V4WMo [F-43m, cubic]
functional: r2SCAN
B_0: 237 GPa

gallium sesquisulfide [Cmc21, orthorhombic]
functional: r2SCAN+rVV10
B_0: 44 GPa
measured: Ga2S3 (Cc): bulk modulus = 47 GPa (powder, high-pressure X-ray diffraction)

full-Heusler Ru2HfAl
functional: r2SCAN
B_0: 211 GPa

Sr2IrAl [R3m, rhombohedral]
functional: r2SCAN+rVV10
B_0: 31 GPa

TiRh6In5 [Cmmm, orthorhombic]
functional: r2SCAN
B_0: 177 GPa

VMo2S4 [C2/c, monoclinic]
functional: r2SCAN
B_0: 102 GPa

Mn2InTaO6 [R3, rhombohedral]
functional: r2SCAN+U
B_0: 176 GPa

SrY2Mg3 [P4/mmm, tetragonal]
functional: r2SCAN
B_0: 34 GPa

NdMgGa [P-62m, hexagonal]
functional: r2SCAN
B_0: 59 GPa

C6H13NO3 [P-1, triclinic]
functional: r2SCAN+rVV10
B_0: 11 GPa

Zr3Cu4Ga4 [Immm, orthorhombic]
functional: r2SCAN
B_0: 135 GPa

NbAu4 [I4/mmm, tetragonal]
functional: r2SCAN
B_0: 162 GPa

YScZn2Sn2 [P63/mmc]
functional: r2SCAN
B_0: 71 GPa

BaCa2Ag4 [Immm]
functional: r2SCAN
B_0: 38 GPa

Pt3Ga [I4/mcm, tetragonal]
functional: r2SCAN
B_0: 233 GPa

Ba3AgAl [P21/m]
functional: r2SCAN
B_0: 17 GPa